First-principles data

compound	space group	system	method	remark	volume [Å³/atom]	experimental value
MoHf₃SSe₅Te₂	Pm	-	r2SCAN+rVV10	-	24.8	-
Au₃Rb₂CsBr₆	C2/m	-	r2SCAN+SOC	-	52.1	-
AuCo₄Ti	F4̄3m	-	r2SCAN meta-GGA	doubtful	12.7	-
MgGeN2	R3m	+1% biaxial strain in the (10-10) plane	r2SCAN meta-GGA	-	12.1	-
ZnAuCa₄	P4/mmm	-	optB88-vdW	-	29.6	-
Ti2PtPdGa2	P-6m2	at 12 GPa	DFT-LDA	-	13.6	-
CdS	P63mc	-	Stillinger-Weber (force field)	-	24.8	CdS (F-43m): volume = 24.81 Å³/atom (diffraction)
Zn₃RhPt₂Zr₃	P6̄2m	-	DFT (PBEsol)	-	16.7	-
ZnMnSe₂	P4̄m2	-	r2SCAN+rVV10	not the ground state	23.1	-
B₂NP	P4̄m2	under an applied pressure of 2 GPa	AM05	-	8.6	-
Al₂Mg₂Se₃Te₂	P3̄m1	-	LDA+U	-	24.9	-
SnRh₃	I4/mmm	-	DFT (PBEsol)	-	14.9	-
ZnHg₂Cd₂S₅	R3m	ε_biax = -1.5% in the (0001) plane	Stillinger-Weber (force field)	-	23.4	-
CuYSe₂	R3̄m	-	DFT (PBEsol)	-	28.2	-
MoZrN	P4/nmm	-	r2SCAN-L	-	13.5	-
Sc₆Si₂GeSe₃	C2/m	-	HSEsol	-	20.1	-
Nb₈AsP₇	Cmm2	under an applied pressure of 3 GPa	DFT (PBEsol)	-	15.5	-
ThNa₂As₂	P3̄m1	-	DFT (PBEsol)	-	25.9	-
Lu₂BaO₄	Cmcm	-	HSE06 hybrid DFT	-	15.1	-
Sb4Te3	R-3m	at 1.5 GPa	r2SCAN+D4	-	31.0	-
MoTa₂N₃	P6̄2c	-	PET-OMat-S (machine-learned potential)	-	11.3	-
Al₃Cu₃SeS₅	P31m	-	B3LYP+SOC	-	20.2	-
SnSb₂Te₄	R3̄m	-	r2SCAN+rVV10	-	32.6	volume = 31.94 Å³/atom (diffraction)
Mg₂Hg₂Se₃Te	P4̄m2	ε_biax = +1.6% in the (100) plane	PET-MAD-S 1.6 (machine-learned potential)	-	29.9	-
In4Ga3P3As4	R3m	-3% uniaxial strain along [0001]	PET-OMat-S (machine-learned potential)	-	25.4	-
SnScTe	P4/nmm	ε_biax = -1% in the (001) plane	r2SCAN meta-GGA	-	24.9	-
AlB₂N₃	Imm2	under an applied pressure of 2 GPa	PET-OMAD-S (machine-learned potential)	-	7.2	-
InCo₇	Fm3̄m	-	DFT (PBEsol)	-	11.5	-
ZnAgAuPt	P4mm	-	rSCAN	-	15.9	-
Al₃InAs₂P₂	P3m1	-	r2SCAN meta-GGA	-	23.0	-
BeCdO2	I-42d	-	CHGNet 0.3.0 (machine-learned potential)	-	10.7	-
YWN3	Pm	+2.4% biaxial strain in the (001) plane	DFT (PBEsol)	-	15.4	-